DFT (PBE) gives GaAlO3 [Pmn21] a volume of 14.6 Å³/atom.
DFT (PBE) gives GeZr2SiO8 [Cmmm] (Cmm2 ordering, 80% unlike pairs) a volume of 11.0 Å³/atom.
DFT (PBE) predicts that Cd4SeTe3 [P3m1] (biaxial ε_∥ = +2%, (0001) plane) has a volume of 35.5 Å³/atom.
DFT (LDA) gives intermetallic MnFePtPd [Pmmm] (remark: not the ground state) a volume of 12.9 Å³/atom.
DFT (LDA) gives intermetallic AgCuAl [P3m1] (P = 3 GPa) a volume of 13.8 Å³/atom.
DFT (PBE) predicts that InGa2P3 (indium gallium phosphide) [Cmc21] has a volume of 22.6 Å³/atom.
PET-OMAD-S (machine-learned potential) gives SrPbTi2O6 (strontium lead titanium oxide) [P4/mmm] (P = 6 GPa) a volume of 11.5 Å³/atom.
DFT (PBE) gives intermetallic Pt6InBi [P4/mmm] (uniaxial [001] strain of -0.75%) a volume of 17.3 Å³/atom.
revPBE predicts that ZrNF [P4/nmm] has a volume of 12.7 Å³/atom.
SCAN gives Ge a volume of 23.0 Å³/atom. When it is measured, the volume is 22.63 Å³/atom (diffraction).
PBEsol+D3(BJ) predicts that simple cubic Sb has a volume of 27.5 Å³/atom. In experiments on it, the volume is 31.55 Å³/atom (diffraction).
PBE+D3(BJ) predicts that chalcopyrite CuGaS2 [I-42d] has a volume of 18.6 Å³/atom. As measured, it has a volume of 18.75 Å³/atom (diffraction).